Computed values

Experiment gives TiO (Fm-3m) a volume of 9.11 Å³/atom (diffraction). DFT (PBEsol) gives rock-salt TiO an average volume per atom of 9 Å^3/atom.
DFT (PBEsol) predicts that Fe4 Ga1 Ge1 Sn2 (I4mm, No. 107) has an average volume per atom of 13 Å^3/atom.
Stillinger-Weber (force field) predicts that Cd4SeSTe2 (I-4) has an average volume per atom of 30 Å^3/atom.
DFT (r2SCAN) gives B3 Hf2 (Cmcm, No. 63) an average volume per atom of 11 Å^3/atom.
DFT (r2SCAN) gives Y5FeTe4 (I4/m) an average volume per atom of 29 Å^3/atom.
MACE-MPA-0 (machine-learned potential) predicts that C1 Ca1 Fe1 (P4/nmm, No. 129) has an average volume per atom of 17 Å^3/atom.
DFT (r2SCAN) gives Ce1 P2 Rh2 Y1 (Pc, No. 7) an average volume per atom of 19 Å^3/atom.
DFT (PBEsol) gives As4 Ga6 P1 Sb1 (P1, No. 1) an average volume per atom of 23 Å^3/atom.
DFT (PBEsol) predicts that Nb2Sn3 (Cmce) has an average volume per atom of 21 Å^3/atom.
DFT (r2SCAN) predicts that Nb3 Ru1 (Cmcm, No. 63) has an average volume per atom of 17 Å^3/atom.
PET-MAD-S 1.6 (machine-learned potential) gives Al2 Hg1 Se2 (C2/m, No. 12) an average volume per atom of 28 Å^3/atom.
Experiment gives BaSiF6 (R-3m) a volume of 13.08 Å³/atom (diffraction). DFT (PBEsol) gives BaSiF6 (R-3m) an average volume per atom of 13 Å^3/atom.
DFT (r2SCAN) gives MgCd3Zn2Te2Se4 (Cm) an average volume per atom of 28 Å^3/atom.
DFT (PBEsol) gives ScInCS (P2/m) an average volume per atom of 16 Å^3/atom.
DFT (PBEsol) gives Cl1 I1 K2 (P4/mmm, No. 123) an average volume per atom of 37 Å^3/atom.
DFT (PBEsol) gives Cu4 In1 Pb5 Ti6 (Amm2, No. 38) an average volume per atom of 18 Å^3/atom.
DFT (PBEsol) gives Hf2 O5 S1 Zr2 (P1, No. 1) an average volume per atom of 14 Å^3/atom.
Measurements on Rb1 Sb1 (P212121) find a volume of 42.17 Å³/atom (diffraction). DFT (r2SCAN) predicts that Rb1 Sb1 (P212121, No. 19) has an average volume per atom of 43 Å^3/atom.
PET-MAD-S 1.6 (machine-learned potential) predicts that Mg1 Sn1 Sr2 (Fm-3m, No. 225) has an average volume per atom of 34 Å^3/atom.
PET-OMat-S (machine-learned potential) gives Ti2VSi2 (P4/mbm) an average volume per atom of 15 Å^3/atom.
PET-MAD-S 1.6 (machine-learned potential) gives Cd2 P2 Ra1 (P-3m1, No. 164) an average volume per atom of 27 Å^3/atom.
DFT (r2SCAN) predicts that Ti3MoGa2 (Cmmm) has an average volume per atom of 16 Å^3/atom.
DFT (r2SCAN) predicts that Al3 Co1 Sc3 Sn2 (P-62m, No. 189) has an average volume per atom of 19 Å^3/atom.
MACE-MPA-0 (machine-learned potential) predicts that SrAg3Ga (I4mm) (remark: doubtful: it relaxed to a cell whose proportions differ from the given one's by over 8%) has an average volume per atom of 24 Å^3/atom.
DFT (PBEsol) gives CuAg3Hg2Si2Se4Te4 (C2) an average volume per atom of 27 Å^3/atom.
Experimentally, In2 O4 Sr1 (Pnma) has a volume of 13.10 Å³/atom (diffraction). hybrid DFT (HSE06) gives In2 O4 Sr1 (P21/m, No. 11) an average volume per atom of 15 Å^3/atom.
DFT (r2SCAN) gives Li4Pb2SnGeS4Se4 (P2) an average volume per atom of 23 Å^3/atom.
PET-OMAD-S (machine-learned potential) gives BaSrNi2O6 (P-6m2) an average volume per atom of 12 Å^3/atom.
HSE06+D3(BJ) gives Nb2 S1 (P4/nmm, No. 129) an average volume per atom of 16 Å^3/atom.
In experiments on TiRh3 (Pm-3m), the volume is 13.96 Å³/atom (diffraction). PET-MAD-S 1.6 (machine-learned potential) gives L12 TiRh3 an average volume per atom of 14 Å^3/atom.
DFT (r2SCAN) gives In1 Pt1 Th1 (P-62m, No. 189) an average volume per atom of 23 Å^3/atom.
DFT (r2SCAN) gives As2 Ga5 Sb3 (Cm, No. 8) an average volume per atom of 26 Å^3/atom.